[GW (G0W0@r2SCAN)] rhombohedral CuIO2Sr2 (R-3m, #166): calculated energy gap = 3.8 eV
[r²SCAN] orthorhombic Hf3Zn5 (Pmmm, #47): calculated energy gap = 0.0 eV
[HSE06] trigonal Br6CdSn2 (P-31m, #162), at the lattice parameters of Pb2CdBr6: calculated energy gap = 3.0 eV
[HSE06] antifluorite potassium hexachlororhenate (Fm-3m, #225) (remark: not the ground state): calculated energy gap = 2.8 eV
[HSE06] tetragonal CuGaPd2 (P4/mmm, #123), (001) in-plane biaxial strain of +0.8%: calculated energy gap = 0.0 eV
[HSEsol] monoclinic I3InZn (C2/m, #12): calculated energy gap = 3.2 eV
[HSE06] PtRhNiAl3 (Cmmm): calculated energy gap = 0.0 eV
[SOGGA] orthorhombic GaIn5P5Sb (Pmm2, #25) (remark: doubtful: the gap is so narrow that the bands may be crossed or inverted): calculated energy gap = 0.1 eV
[LDA] Xe (P63/mmc), -3.6% biaxial strain in the (0001) plane, other dimensions held: calculated energy gap = 5.8 eV; vs observed: unstrained Xe (solid): band gap 9.28 eV (ionization to conduction band bottom)
[HSE03+SOC] tetragonal Ge2Hf3 (P4/mbm, #127), +6.75% shear, axes [001] and [110]: calculated energy gap = 0.0 eV; vs observed: unstrained Ge2Hf3 (P4/mbm): band gap 0 eV (metallic, no gap)
[GLLB-SC] BiSF (P63mc), on the lattice of BiSeF: calculated energy gap = 3.0 eV
[HSE06+D3] C15H10O2 (P-1), at 1.5 GPa: calculated energy gap = 2.4 eV
[r²SCAN] tetragonal BiInO8V2 (I-4, #82): calculated energy gap = 1.9 eV
[GGA-PBEsol] AuGe4 (Ccce), +2.4% biaxial strain in the (010) plane, other dimensions held: calculated energy gap = 0.0 eV
[r2SCAN0] Ga4Al3SbAs6 (R3m): calculated energy gap = 1.5 eV
[HSE06+D3] ScInTe3 (Cmc21): calculated energy gap = 1.2 eV
[HSEsol+SOC] hexagonal ordered FrZn0.5Cd0.5As (P-6m2, #187), (0001) in-plane biaxial strain of +1.5% (remark: doubtful: so small a gap may close between the k-points): calculated energy gap = 0.0 eV
[evGW0@r2SCAN] monoclinic H8PbSr2 (C2/m, #12): calculated energy gap = 2.9 eV
[HSE06] rhombohedral ordered In0.375Al0.625P0.75As0.25 (R3m, #160): calculated energy gap = 1.3 eV
[mBEEF] rhombohedral ordered Sn0.5Ge0.5S (R-3m, #166): calculated energy gap = 0.0 eV
[r²SCAN] cubic tin ditelluride (Pa-3, #205), biaxially strained by +3% in the (111) plane, cell otherwise fixed: calculated energy gap = 0.0 eV
[mBEEF] orthorhombic Al2Ga3Hf3 (Pmmm, #47), at the lattice parameters of Ti3Ga3Al2: calculated energy gap = 0.0 eV
[r²SCAN] Ba4NiBiO8 (Cmmm), +1.5% uniaxial strain along [001]: calculated energy gap = 0.0 eV
[LDA] K2NiF4-type calcium orthogermanate, uniaxially strained by +1% along [110]: calculated energy gap = 3.2 eV